Calculated properties

Formula, Symmetry, Case, Functional, Remark, Result, experimental value
HfNiGeSi, Pmn21, +2.4% biaxial strain in the (010) plane, DFT (PBEsol), -, "density of states within about 0.2 eV of the Fermi level 0.369 states/eV per atom; energy relative to the unstrained cell 11.33 meV/atom; mean in-plane stress, positive in tension 4.952 GPa", -
NaSi2N3, Cmc21, +1.12% shear strain between [100] and [001], DFT (PBEsol), -, mean distance to the nearest neighbour 1.830 Å; shortest distance from Na to its first shell of neighbours 2.401 Å; longest distance from Na to its first shell of neighbours 2.593 Å, -
Sr4ScNbO8, C2/m, -, DFT (PBE), -, lattice constant a 13.43 Å; lattice constant b 4.050 Å; lattice constant c 8.124 Å; density 4.862 g/cm³; mean distance to the nearest neighbour 2.149 Å; β of the conventional cell 107.7 °, -
titanium vanadium oxide (TiVO4), "I-4m2, #119", uniaxially strained by +2.4% along [001], DFT (PBEsol), -, net moment 0.17 μB/atom, -
fluorite-type CoSi2, Fm-3m, +1% biaxial strain in the (001) plane, PW91, -, calculated band gap 0.00 eV, -
tungsten titanium oxide (WTi3O8), "P2/m, #10", at 7.5 GPa, DFT (PBE), -, density of states within about 0.4 eV of the Fermi level 0.382 states/eV per atom, -
Ge2Sn, "I4/mmm, #139", -, rev-vdW-DF2, doubtful, mean Fermi velocity 11.51 10⁵ m/s, -
ordered Sn0.5Ge0.5O2, "Pnc2, #30", -, PBE0@PBE, -, calculated smallest direct gap 3.963 eV, -
willemite-II Si3N4, -, -, DFT (PBEsol), -, volume 9.6 Å³/atom, "Si3N4 (P63/m): volume = 10.40 Å³/atom (295 K, diffraction)"
rubidium platinum iodide (Rb2PtI6), "Fm-3m, #225", +3% (001) biaxial strain, DFT (r2SCAN), -, volume 41.8 Å³/atom, unstrained Rb2PtI6 (Fm-3m): volume = 39.20 Å³/atom (diffraction)
L12 Co3Ta, "Pm-3m, #221", -, rSCAN, -, density of states within about 0.2 eV of the Fermi level 0.689 states/eV per atom; mean Fermi velocity 3.108 10⁵ m/s, -
CdHg2Te3, Imm2, +2.4% biaxial strain in the (001) plane, DFT (PBEsol), -, volume 34.9 Å³/atom, -